Calculated properties

In experiments on unstrained Bi2Se2Te (alloy, R-3m), the band gap is 0.25 eV (ARPES at 10-80 K). With DD-r2SCANH, we obtain for skippenite (Bi2Se2Te) (R-3m) (+1.2% shear strain between [1-100] and [11-20]) a calculated lowest direct bandgap of 1.204 eV. Calculations on Zr2N2Te (P63/mmc) (+2% biaxial strain in the (0001) plane, other dimensions held) with DFT-HSE06 yield a wavenumber of the lowest-lying optical phonon at the Brillouin zone centre (negative if imaginary) of 64.63 1/cm. With r2SCAN+SOC, we obtain for PdGeTe (Pmn21, No. 31) a formation energy from the elements of -0.28 eV atom⁻¹. Measurements on unstrained SnS2 (P-3m1) find a smallest direct gap of 2.88 eV (optical measurement). With DD-r2SCANH, we obtain for 4H-SnS2 ((0001)-plane biaxial strain: +2%) a calculated lowest direct bandgap of 2.559 eV. With SOGGA11, we obtain for Sc2TaPt3 (Immm) a formation energy from the elements of -1.08 eV atom⁻¹. With r2SCAN+D3(BJ)-ATM, we obtain for AlRhF6 (R-3) a formation energy from the elements of -2.80 eV atom⁻¹. Calculations on ordered Mg0.5Hg0.5O (R-3m, No. 166) with MACE-MPA-0 (machine-learned potential) yield a shear modulus (VRH average) of 29.76 GPa, an E_VRH of 80.18 GPa, a second-order elastic constant C11 of 127.8 GPa, a second-order elastic constant C12 of 39.74 GPa, a second-order elastic constant C13 of 45.19 GPa and a second-order elastic constant C33 of 341.7 GPa. Calculations on CoV3Hf2 (R-3m, No. 166) with DFT-r2SCAN yield a ρ_calc of 10.20 g cm⁻³, a mean nearest-neighbor separation of 2.673 Å, a cell parameter a of 5.095 Å, a lattice constant c of 12.36 Å and a Co-site bond length averaged over the 12 nearest neighbours of 2.758 Å.